DFT results

γ-Fe2SiO4 (Fd-3m) by HSE06, on the structure from r²SCAN+U -> ε<sub>∞</sub> 3.86 [observed: Fe2SiO4 (Pnma): electronic permittivity = 3.35 (along a, 295 K, oscillator fit to polarized infrared reflectance)]
NaIrSe<sub>2</sub>(0001) surface (P6<sub>3</sub>/mmc, No. 194) by r²SCAN+rVV10 -> ionization potential 2.10 eV